Within HSE06 hybrid DFT, an iodine atom occupying a tellurium lattice site (I_Te) (site 3 of 5) in trigonal W4Se3Te5 (P3m1) (1 in 15) is found to have a computed widest DOS gap near the Fermi level EF of 0.669 eV and a computed HOMO-LUMO gap of 0.000 eV.
Within HSE06 hybrid DFT, a bromine atom occupying a selenium lattice site (Br_Se) (next to 1 Mg, 3 Pb and 2 Sn) in triclinic MgPb2SnSe4 (P-1) (1 in 16) is found to have a computed widest DOS gap near the Fermi level EF of 0.706 eV and a computed HOMO-LUMO gap of 0.000 eV.
Within LDA+SOC, tetragonal PbO (P4/nmm) is found to have a computed widest DOS gap near the Fermi level EF of 1.267 eV and a computed HOMO-LUMO gap of 1.267 eV. In experiments on it, the band gap is 1.9 eV (tetragonal alpha-PbO, optical measurement).
trigonal TiPt4S10 (P-3m1) was studied in HSE06+D3(BJ), where its computed widest DOS gap near the Fermi level EF equals 0.585 eV and its computed HOMO-LUMO gap equals 0.585 eV.
Ga4NPAs2 (P-4m2) was studied in evGW0@r2SCAN, where its computed widest DOS gap near the Fermi level EF equals 0.621 eV and its computed HOMO-LUMO gap equals 0.621 eV.
Within HSE06 hybrid DFT, a germanium atom occupying an oxygen lattice site (Ge_O) in tetragonal GdVO4 (I41/amd) (1 in 24) (remark: doubtful) is found to have a computed widest DOS gap near the Fermi level EF of 1.637 eV.
A neutral vacancy on the hydrogen sublattice (V_H) (site 2 of 3) in tetragonal RbKMg2H6 (P4/mmm) (40-atom cell) was studied in HSE06 hybrid DFT, where its computed widest DOS gap near the Fermi level EF equals 2.164 eV, its computed HOMO-LUMO gap equals 0.993 eV, its total spin moment per cell equals 1 μB and its maximum local spin moment equals 0.035 μB.
An arsenic atom occupying a tellurium lattice site (As_Te) (site 2 of 3) in tetragonal Mg3Cd2ZnTe6 (P-4m2) (1 in 24) was studied in HSE06 hybrid DFT (remark: doubtful), where its computed widest DOS gap near the Fermi level EF equals 1.897 eV, its total spin moment per cell equals 1 μB and its maximum local spin moment equals 0.299 μB.
orthorhombic Ra2MgSb2 (Ibam) was studied in HSE06 hybrid DFT, where its computed widest DOS gap near the Fermi level EF equals 1.302 eV and its computed HOMO-LUMO gap equals 1.302 eV.
Within HSE06 hybrid DFT, neutral interstitial chlorine (Cl_i) in monoclinic SrBiO2Cl (P21/m) (30-atom cell) is found to have a computed widest DOS gap near the Fermi level EF of 3.627 eV, a computed HOMO-LUMO gap of 1.010 eV, a total spin moment per cell of 1 μB and a maximum local spin moment of 0.178 μB. Experimentally, undoped SrBiO2Cl (Cmcm) has a band gap of 3.5 eV (powder).
Within DFT (PBEsol), Cs4KLiFe2F12 (R-3m) (remark: doubtful) is found to have a computed widest DOS gap near the Fermi level EF of 1.563 eV.
Within HSE06 hybrid DFT, a lead atom occupying an indium lattice site (Pb_In) (site 2 of 2) in rhombohedral KScIn2Br6 (R3) (1 in 6) is found to have a computed widest DOS gap near the Fermi level EF of 2.874 eV, a computed HOMO-LUMO gap of 0.468 eV, a total spin moment per cell of 1 μB and a maximum local spin moment of 0.741 μB.
A bismuth atom occupying an arsenic lattice site (Bi_As) in monoclinic Cs2NiAs2 (C2/c) (1 in 12) was studied in HSE06 hybrid DFT, where its computed widest DOS gap near the Fermi level EF equals 1.546 eV and its computed HOMO-LUMO gap equals 1.546 eV.
A neutral xenon interstitial defect (Xe_i) in monoclinic LaHS2 (P21/m) (32-atom cell) was studied in HSE06 hybrid DFT, where its computed widest DOS gap near the Fermi level EF equals 3.499 eV and its computed HOMO-LUMO gap equals 3.499 eV.
zinc-blende ZnTe was studied in DD-r2SCANH, where its computed widest DOS gap near the Fermi level EF equals 2.420 eV and its computed HOMO-LUMO gap equals 2.420 eV. Experimentally, it has a band gap of 2.26 eV (298 K).
orthorhombic Ag3PS4 (Pmn21) was studied in DFT-LDA, where its computed widest DOS gap near the Fermi level EF equals 1.074 eV and its computed HOMO-LUMO gap equals 1.074 eV. In experiments on it, the band gap is 2.43 eV (powder, diffuse reflectance).
Neutral interstitial selenium (Se_i) in hexagonal YTlSeTe (P-6m2) (32-atom cell) was studied in r2SCAN+SOC, where its computed widest DOS gap near the Fermi level EF equals 1.016 eV and its computed HOMO-LUMO gap equals 1.016 eV.
Within HSE06 hybrid DFT, Ga substituting for In in orthorhombic LaInO3 (Pnma) (25% Ga) is found to have a computed widest DOS gap near the Fermi level EF of 4.471 eV and a computed HOMO-LUMO gap of 4.471 eV.
Within HSE06 hybrid DFT, a bromine atom occupying an oxygen lattice site (Br_O) in tetragonal HfGeO4 (I41/a) (1 in 16) is found to have a computed widest DOS gap near the Fermi level EF of 2.662 eV, a computed HOMO-LUMO gap of 1.360 eV, a total spin moment per cell of 1 μB and a maximum local spin moment of 0.197 μB.
Within DFT-LDA, a neutral vacancy on the arsenic sublattice (V_As) in tetragonal GaBAs2 (I-42d) (64-atom cell) is found to have a computed widest DOS gap near the Fermi level EF of 0.803 eV and a computed HOMO-LUMO gap of 0.000 eV.
Within MGGAC, orthorhombic GeSi5 (Pmm2) is found to have a computed widest DOS gap near the Fermi level EF of 1.156 eV and a computed HOMO-LUMO gap of 1.156 eV.
S substituting for O (site 1 of 2) in Mn2InTaO6 (R3) (1 in 24) was studied in r2SCAN meta-GGA, where its computed widest DOS gap near the Fermi level EF equals 1.638 eV and its computed HOMO-LUMO gap equals 1.638 eV.
Zn substituting for Tl in Tl2TeS3 (Pnma) (1 in 8) was studied in TASK, where its computed widest DOS gap near the Fermi level EF equals 0.560 eV and its computed HOMO-LUMO gap equals 0.000 eV. Measurements on undoped Tl2TeS3 (Pnma) find a smallest direct gap of 1.61 eV (UV/Vis/NIR absorption).
An arsenic atom occupying a selenium lattice site (As_Se) (next to 2 Mo and 1 Zr) in a sheet of ZrMoSe4 (1 in 24) was studied in HSE06 hybrid DFT (remark: doubtful: a missing or small moment may come from starting with too little spin, or none), where its computed widest DOS gap near the Fermi level EF equals 0.591 eV and its computed HOMO-LUMO gap equals 0.000 eV.
Within TM, a neutral tellurium-on-selenium antisite (Te_Se) (site 1 of 3) in hexagonal W2Se3Te (P-6m2) (36-atom cell) is found to have a computed widest DOS gap near the Fermi level EF of 0.702 eV and a computed HOMO-LUMO gap of 0.702 eV.
Within TM, a cobalt atom occupying a silicon lattice site (Co_Si) in wurtzite-derived BeSiN2 (1 in 8) is found to have a computed widest DOS gap near the Fermi level EF of 2.655 eV and a computed HOMO-LUMO gap of 0.000 eV.
N substituting for O (site 1 of 4) in K2PbO2 (P-1) (1 in 16) was studied in DD-r2SCANH, where its computed widest DOS gap near the Fermi level EF equals 3.612 eV, its computed HOMO-LUMO gap equals 3.612 eV, its total spin moment per cell equals 1 μB and its maximum local spin moment equals 0.814 μB.
Within PBEsol+D3(BJ), triclinic In2Ga5P6As (P1) is found to have a computed widest DOS gap near the Fermi level EF of 0.948 eV and a computed HOMO-LUMO gap of 0.948 eV.
Within HSE06+D3(BJ), WCl3Br (C2/m) (remark: doubtful) is found to have a computed widest DOS gap near the Fermi level EF of 1.081 eV.
A neutral vacancy on the manganese sublattice (V_Mn) in monoclinic Mg2MnSe3 (Cm) (30-atom cell) was studied in DFT (PBEsol) (remark: not the ground state; doubtful: it relaxed to a cell whose proportions differ from the given one's by over 8%), where its computed widest DOS gap near the Fermi level EF equals 0.929 eV and its computed HOMO-LUMO gap equals 0.000 eV.
rhombohedral La2ScAlO6 (R3) was studied in GW (G0W0@HSE06), where its computed widest DOS gap near the Fermi level EF equals 6.159 eV and its computed HOMO-LUMO gap equals 6.159 eV.
Within HSE06 hybrid DFT, a neutral vacancy on the fluorine sublattice (V_F) in orthorhombic Ca3SnF2 (Cmcm) (24-atom cell) is found to have a computed widest DOS gap near the Fermi level EF of 0.927 eV, a computed HOMO-LUMO gap of 0.927 eV, a total spin moment per cell of 1 μB and a maximum local spin moment of 0.038 μB.